DFT results

## tetragonal O3W (P4/nmm, No. 129), Re atom occupying a W lattice site (Re_{W}), substitution level 1/8
DFT-r2SCAN results
calculated largest energy gap near the Fermi level: 0.741 eV
calculated occupied-unoccupied gap: 0.000 eV
experiment: undoped O3W (P21/c): band gap 2.7 eV (indirect)

## Si5GeSn4 (I-4m2), Al substituting for Si (site 3 of 3), 1 in 15
DFT-HSE06 results
calculated largest energy gap near the Fermi level: 0.605 eV
calculated occupied-unoccupied gap: 0.000 eV

## Mo3S2Te6W (Cm, No. 8)
DFT-HSE06 results
calculated largest energy gap near the Fermi level: 0.948 eV
calculated occupied-unoccupied gap: 0.948 eV

## Ga2Ge2O7 (C2/m, No. 12), Al atom occupying a Ge lattice site (Al_{Ge}), substitution level 1/6
DFT-r2SCAN results
calculated largest energy gap near the Fermi level: 2.721 eV
calculated occupied-unoccupied gap: 0.429 eV

## Mg3O8V2 (Cmce, No. 64), As atom occupying a Mg lattice site (As_{Mg}) (site 1 of 2), substitution level 1/6
DFT-HSE06 results
calculated largest energy gap near the Fermi level: 1.843 eV
calculated occupied-unoccupied gap: 0.954 eV
net spin magnetisation per cell: 1 μB
largest atomic spin magnetic moment: 0.887 μB
experiment: undoped Mg3O8V2 (Cmce): optical gap 3.85 eV (fundamental absorption boundary, optical absorption)

## Ba2In2O5 (Pmm2, No. 25), neutral Ba monovacancy (V_{Ba}), 36-atom host supercell
r2SCAN+D4 results
remark: doubtful: the moment doesn't fit the electron count, so bands are partly filled on this k-mesh
calculated largest energy gap near the Fermi level: 1.240 eV
calculated occupied-unoccupied gap: 0.000 eV
experiment: Ba2In2O5 (Ima2): optical gap 2.94 eV (at an unstated temperature, by diffuse reflectance spectroscopy, on a polycrystal)

## ε-InSe
HSEsol results
calculated largest energy gap near the Fermi level: 1.046 eV
calculated occupied-unoccupied gap: 1.046 eV
experiment: band gap 1.31 eV (4 K, near-band-edge photoluminescence peak)

## N8Sc7Y (Fm-3m, No. 225), neutral Y-on-Sc antisite defect (Y_{Sc}) (site 2 of 2), 32-atom host supercell
r2SCAN+D3(BJ)-ATM results
calculated largest energy gap near the Fermi level: 0.279 eV
calculated occupied-unoccupied gap: 0.279 eV

## AsCuKNa (P21/m, No. 11), Ag atom occupying a Cu lattice site (Ag_{Cu}), substitution level 1/8
DFT-r2SCAN results
calculated largest energy gap near the Fermi level: 1.002 eV
calculated occupied-unoccupied gap: 1.002 eV

## Rb3KS2 (P-4m2), P substituting for S, 1 in 8
SCAN0 results
remark: doubtful
calculated largest energy gap near the Fermi level: 2.413 eV

## AlGeLaO5 (C2/c, No. 15), neutral La monovacancy (V_{La}), 32-atom host supercell
DFT-HSE06 results
calculated largest energy gap near the Fermi level: 3.364 eV
calculated occupied-unoccupied gap: 2.027 eV
net spin magnetisation per cell: 3 μB
largest atomic spin magnetic moment: 0.756 μB

## Bi2O9Si3 (P63/m, No. 176)
DFT-r2SCAN results
calculated largest energy gap near the Fermi level: 4.296 eV
calculated occupied-unoccupied gap: 4.296 eV